{"compound": "copper(III) oxide", "space_group": "Fdd2, orthorhombic", "method": "hybrid DFT (HSE06)", "mean atomic volume [Å³ per atom]": 10.0}
{"compound": "lithium antimonide", "space_group": "Immm, orthorhombic", "method": "MACE-MPA-0 (machine-learned potential)", "mean atomic volume [Å³ per atom]": 17.6, "observed": "Li3Sb (Fm-3m): volume = 17.75 Å³/atom (diffraction)"}
{"compound": "InGa3AsSb3", "space_group": "Amm2, orthorhombic", "method": "DFT-PBEsol", "mean atomic volume [Å³ per atom]": 28.5}
{"compound": "Sc2AlN3 (scandium aluminum nitride)", "space_group": "P2_1/m, monoclinic", "method": "DFT (r2SCAN)", "mean atomic volume [Å³ per atom]": 10.4}
{"compound": "TiPd4Al3", "space_group": "R-3m", "method": "DFT-PBEsol", "mean atomic volume [Å³ per atom]": 14.4}
{"compound": "Cu3S2Cl2", "space_group": "I2_13, cubic", "method": "MACE-MPA-0 (machine-learned potential)", "mean atomic volume [Å³ per atom]": 21.1}
{"compound": "AuInO2 (gold indium oxide)", "space_group": "R-3m, rhombohedral", "method": "DFT (r2SCAN)", "mean atomic volume [Å³ per atom]": 14.8}
{"compound": "intermetallic Ba3Sr5Ca2Zn2", "space_group": "Imm2, orthorhombic", "method": "PET-OMat-S (machine-learned potential)", "mean atomic volume [Å³ per atom]": 46.3}
{"compound": "CuHg2AlTe4 (copper mercury aluminum telluride)", "space_group": "Pmn2_1, orthorhombic", "method": "DFT-PBEsol", "mean atomic volume [Å³ per atom]": 30.6}
{"compound": "Mg3CuZn2CdSi2", "space_group": "Amm2, orthorhombic", "method": "PET-MAD-S 1.6 (machine-learned potential)", "mean atomic volume [Å³ per atom]": 17.1}
{"compound": "AgHg2BSe4", "space_group": "I-4", "method": "PET-OMat-S+D3(BJ) (machine-learned potential)", "mean atomic volume [Å³ per atom]": 23.9}
{"compound": "ScIn2Al2N5", "space_group": "Cm", "method": "DFT (r2SCAN)", "mean atomic volume [Å³ per atom]": 13.1}
{"compound": "IrPdSi2 (iridium palladium silicide)", "space_group": "P2_1/m, monoclinic", "method": "DFT (r2SCAN)", "mean atomic volume [Å³ per atom]": 14.6}
{"compound": "intermetallic Sc2Ti2Ir3", "space_group": "C2/m, monoclinic", "method": "PET-MAD-S 1.6 (machine-learned potential)", "mean atomic volume [Å³ per atom]": 17.5}
{"compound": "HfVCo2Si2", "space_group": "Pmn21", "method": "DFT-PBEsol", "mean atomic volume [Å³ per atom]": 12.9}
{"compound": "Ge3Si2C", "space_group": "P3m1, trigonal", "method": "PET-MAD-S 1.6 (machine-learned potential)", "mean atomic volume [Å³ per atom]": 17.9}
{"compound": "Rb2AsSnH", "space_group": "P2_1/m, monoclinic", "method": "DFT-PBEsol", "mean atomic volume [Å³ per atom]": 30.8}
{"compound": "RhPtAg", "space_group": "P2/m", "method": "DFT (r2SCAN)", "mean atomic volume [Å³ per atom]": 15.3}
{"compound": "MgCd3S2Se2", "space_group": "Cm, monoclinic", "method": "DFT (r2SCAN)", "mean atomic volume [Å³ per atom]": 26.4}
{"compound": "Cs3TlCd2Ti2O8", "space_group": "P-4", "method": "DFT (r2SCAN)", "mean atomic volume [Å³ per atom]": 19.8}
{"compound": "NaLiZnSe2", "space_group": "C2/m", "method": "SevenNet-l3i5 (machine-learned potential)", "mean atomic volume [Å³ per atom]": 22.9}
{"compound": "K2TiF5", "space_group": "Immm", "method": "DFT-PBEsol", "mean atomic volume [Å³ per atom]": 16.8}
{"compound": "ordered Mg0.8Zn0.2Se", "space_group": "R3m, rhombohedral", "method": "DFT (r2SCAN)", "mean atomic volume [Å³ per atom]": 25.5}
{"compound": "rubidium hexachlorotellurate", "space_group": "I4/m, tetragonal", "method": "PET-MAD-S 1.6+D3(BJ) (machine-learned potential)", "mean atomic volume [Å³ per atom]": 29.2, "observed": "Rb2TeCl6 (Fm-3m): volume = 29.66 Å³/atom (diffraction)"}